formula & symmetry & system & method & remark & result & expt. \\
\hline
Ga$_2$Ni$_8$Sb & - & film, in (001) orientation,, about 11 Å thick (on the ordered crystal's own axes) & PBEsol & - & WF 4.64 eV & - \\
Sn$_5$SiGe$_6$ & P1 & Bi atom occupying a Sn lattice site (next to 3 Ge and 1 Sn), 1 in 10 & HSE06 & - & N(E) within ~0.4 eV of E$_F$ 0.141 states/eV per atom & - \\
PtFe$_4$Hf & F-43m & Ta atom occupying a Hf lattice site, 1 in 4 & PBEsol & - & cell length a 6.724 Å; mean dopant–neighbour distance over the 16 closest atoms 2.799 Å; volumetric strain based on volume per atom -1.232 % & - \\
AlRu$_3$Sc$_2$ & Cmmm & - & PBEsol & without LO-TO splitting & ω$_{max}$(Γ) 315 cm^-1 & - \\
Co$_6$Ta$_2$B & Fm-3m & - & MACE-MPA-0 (machine-learned potential) & - & cell volume per atom 11.4 Å³/atom & - \\
VCs$_2$Cl$_4$Br$_2$ & I4/mmm & (100) slab, 11.0 Å film & PBEsol & - & WF 5.51 eV & - \\
ZnSr$_2$BaF$_8$ & P2/m & - & r²SCAN+rVV10 & - & calculated largest eigenvalue gap in the neighborhood of the Fermi level 5.801 eV; calculated energy of the lowest unoccupied state relative to the highest occupied state 5.801 eV & - \\
GaIn$_3$Sc$_2$N$_6$ & Pm & neutral Sc vacancy defect (site 1 of 2), 24-atom cell & r²SCAN & - & calculated energy of the lowest unoccupied state relative to the highest occupied state 0.000 eV & - \\
PdSrP & I4$_1$md & (100) slab, 8.4 Å film & PBEsol & - & N(E) within ~0.2 eV of E$_F$ 0.629 states/eV per atom & - \\
Ag$_5$Pd$_2$ & C2/c & - & PBEsol & - & N(E) within ~0.4 eV of E$_F$ 0.299 states/eV per atom; shear modulus (VRH average) 42.83 GPa; Hill Young's modulus E$_H$ 116.6 GPa; Poisson's ratio (Hill) 0.361; polycrystalline longitudinal elastic wave velocity v$_l$ 4.201 km s⁻¹; polycrystalline transverse sound velocity 1.959 km s⁻¹ & - \\
CdCs$_2$AsH & P2$_1$/m & (100) slab, 14.5 Å film & PBEsol & - & CBM depth below vacuum 0.88 eV & - \\
Zn$_2$PdTi & F-43m & (110) slab, 10.8 Å film & HSE06 & - & N(E) within ~0.2 eV of E$_F$ 0.307 states/eV per atom & - \\
Ga2AlP2Sb & Imm2 & (100) surface, 8.0 Å film & PBEsol & - & surface energy γ 0.70 J m⁻² & - \\
Ag$_2$SrTe$_2$ & C2/c & (010) slab, 8.8 Å film & r²SCAN & - & surface energy γ 0.50 J m⁻² & - \\
MnK$_2$H$_6$ & Fm-3m & (110) slab, 5.7 Å film & r²SCAN & - & total magnetic moment per atom 0.33 μB/atom & - \\
Nb5Ir4Rh & P4/mmm & (101) surface, 5.6 Å film & r²SCAN & - & average nearest-neighbor distance 2.640 Å; z$_{max}$ − z$_{min}$ of the slab's atomic positions 4.840 Å; minimum interatomic distance 2.601 Å & - \\
Au$_3$Pd$_5$ & Cmmm & - & HSE06 & - & cell volume per atom 15.9 Å³/atom & - \\
HfTi4NbN6 & P3m1 & neutral N vacancy (site 5 of 6), 48-atom cell & r²SCAN & - & N(E) within ~0.4 eV of E$_F$ 0.406 states/eV per atom & - \\
chalcopyrite AlAgSe$_2$ & - & - & r²SCAN & - & elastic tensor component C$_{44}$ 21.40 GPa; Poisson's ratio (Hill) 0.365; polycrystalline longitudinal elastic wave velocity v$_l$ 4.103 km s⁻¹; polycrystalline transverse sound velocity 1.891 km s⁻¹; elastic-constant Debye temperature T$_D$ 218.2 K & - \\
ZnGaInO$_4$ & R3m & Fe atom occupying an In lattice site, 1 in 4 & TPSSh & - & calculated largest eigenvalue gap in the neighborhood of the Fermi level 2.292 eV; calculated energy of the lowest unoccupied state relative to the highest occupied state 2.292 eV; cell spin magnetic moment 5 μ_B; maximum local spin moment 4.155 μ_B & undoped ZnGaInO4 (R-3m): band gap 3.5 eV (single crystal) \\
SnPdScLi & F-43m & (110) slab, 11.4 Å film & HISS+SOC & doubtful: it includes the strain energy of another functional's geometry & surface energy γ 1.18 J m⁻² & - \\
Nb$_2$TiSnS$_8$ & Cm & - & r²SCAN+D3(BJ) & - & cell volume per atom 20.2 Å³/atom & - \\
GaIn$_5$As$_2$Sb$_4$ & C2 & - & PET-MAD-S 1.6+D3(BJ) (machine-learned potential) & - & cell volume per atom 31.0 Å³/atom & - \\
ZrSe$_2$ & P6$_3$mc & 2D slab, 4 layers & HSE06+D3 & doubtful & ionization potential 6.18 eV & ZrSe2 (P-3m1): ionisation energy 6.12 eV (single crystal, (001) face, photoemission) \\